Within PET-OMat-S (machine-learned potential), SnGe2SeTe2 (No. 156) (+1.8% shear deformation between [0001] and [1-100]) is found to have a total energy per atom referenced to zero strain of 0.629 meV atom⁻¹ and a shear stress of 0.379 GPa.

ZrTi2N3 (No. 139) (-1% (001) biaxial strain) was studied in DFT-PBEsol, where its lowest optical phonon frequency at Γ (imaginary shown as negative) equals 184.5 1/cm.

ZrReS2Te2 (No. 187) was studied in PBE+D3(BJ) (remark: doubtful), where its total magnetic moment per atom equals 0.00 Bohr magnetons per atom.

Within GFN1-xTB (tight binding), ordered Ga1.5Al0.5O3 (No. 146) is found to have an elastic stiffness constant C44 of 10.04 GPa, a Poisson's ratio ν_H in the Hill approximation of 0.417, an isotropic aggregate V_P of 5.649 km s⁻¹, a speed of sound (shear waves, polycrystal) of 2.131 km s⁻¹ and a θ_D from elastic constants of 330.5 K.

ordered Mg2BiBr0.5Cl0.5 (No. 10) was studied in PET-OMat-S (machine-learned potential) (remark: doubtful: the cells may differ in a second way, such as a distortion that only some of them made, so their differences needn't come from the stated change), where its compression modulus equals 28 GPa.

ordered Sn0.5Ge0.5Se0.25Te0.75 (No. 8) was studied in HSE06@PBE, where its computed energy band gap equals 0.65 eV.

Within DFT-PBEsol, KFeS2 (C2) (on the lattice of KFeSe2) is found to have an average nearest-neighbor distance ⟨d_NN⟩ of 2.500 Å and an average distance from the S site to its 2 nearest neighbors of 2.203 Å.

Within HSE06@PBE, BiSb3Se2Te4 (Cm) (+1.6% biaxial strain in the (001) plane) (remark: doubtful: the gap is so narrow that the bands may be crossed or inverted) is found to have a computed minimum direct band gap of 0.152 eV.

Within Stillinger-Weber (force field), ordered ZnS0.5Se0.5 (No. 156) (+2% biaxial strain in (0001), no Poisson relaxation) is found to have a total energy per atom referenced to zero strain of 9.371 meV atom⁻¹ and a direction-averaged in-plane stress σ_ip (positive for tension) of 3.401 GPa.

Within DFT-PBE, GeSiN2O (P21) (+2% uniaxial strain along [010]) is found to have a total energy per atom referenced to zero strain of 3.956 meV atom⁻¹ and an applied uniaxial stress (σ > 0 for tension) of 5.130 GPa.

Within MACE-MPA-0 (machine-learned potential), InB3N4 (No. 25) (remark: doubtful: it includes the strain energy of another functional's geometry) is found to have a heat of formation of -0.17 eV atom⁻¹.

Within r2SCAN+rVV10, Fe3N4 (No. 227) (lattice fixed to that of Fe3O4) is found to have an average DOS within approximately ±0.4 eV of the Fermi level of 0.585 states/eV per atom, a spin polarization near the Fermi level of -14.26 % and a largest local magnetic moment (spin contribution) of 3.454 Bohr magnetons.

Within PET-OMat-S (machine-learned potential), NbN (No. 109) (+2% (100) biaxial strain) is found to have a V/N of 11.5 Å^3/atom. Experimentally, unstrained NbN (Fm-3m) has a volume of 10.57 Å³/atom (diffraction).

Within DFT-PBEsol, CrMnPGe (No. 8) (under uniaxial strain of -1% in the [100] direction) (remark: doubtful) is found to have an average DOS within approximately ±0.4 eV of the Fermi level of 0.742 states/eV per atom, a largest local magnetic moment (spin contribution) of 1.505 Bohr magnetons, a total energy per atom referenced to zero strain of 0.741 meV atom⁻¹ and an applied uniaxial stress (σ > 0 for tension) of -1.893 GPa.

TaVO5 (No. 6) (at 1.5 GPa) was studied in DFT-PBEsol, where its a-axis length equals 3.767 Å, its lattice parameter b equals 3.619 Å, its unit cell dimension c equals 6.345 Å, its ρ_calc equals 6.100 g/cm^3, its average nearest-neighbor distance ⟨d_NN⟩ equals 1.818 Å and its minimum first-shell distance around O equals 1.674 Å.

MgRuSn4 (No. 140) was studied in DFT-PBE, where its V/N equals 22.3 Å^3/atom. In the lab, it shows a volume of 21.21 Å³/atom (diffraction).

RbCaClI2 (No. 123) (at 4 GPa) was studied in DFT-PBE, where its computed energy band gap equals 3.74 eV.

Within PBE+D3(BJ), GeC (No. 166) (at 4.5 GPa) is found to have a ρ_calc of 5.087 g/cm^3 and a volumetric change of -10.82 %.

CuAlTi2O6 (No. 146) (under uniaxial strain of -1% in the [1-100] direction) was studied in rigid-ion Morse (force field), where its lowest optical phonon frequency at Γ (imaginary shown as negative) equals 106.5 1/cm.

HfMo2N3 (No. 187) was studied in RPBE, where its computed energy band gap equals 0.00 eV.

Within WC, beta-Sn3N4 (No. 176) (remark: doubtful: the gap is so narrow that the bands may be crossed or inverted) is found to have a computed minimum direct band gap of 0.095 eV. Experimentally, Sn3N4 (γ, spinel, Fd-3m) has a band gap of 1.6 eV (direct, approximate).

Hf2Nb2CN3 (I4/mmm) (at 10 GPa) was studied in SCAN, where its computed energy band gap equals 0.00 eV.

HfTiVN3 (No. 156) was studied in DFT-PBEsol, where its ρ_calc equals 9.080 g/cm^3, its average nearest-neighbor distance ⟨d_NN⟩ equals 2.116 Å, its a-axis length equals 3.038 Å, its unit cell dimension c equals 7.303 Å and its average distance from the V site to its 6 nearest neighbors equals 2.092 Å.

In4GaAlN6 (Cm) (+1% uniaxial strain along [001]) was studied in DFT-PBEsol, where its total energy per atom referenced to zero strain equals 0.708 meV atom⁻¹ and its applied uniaxial stress (σ > 0 for tension) equals 1.680 GPa.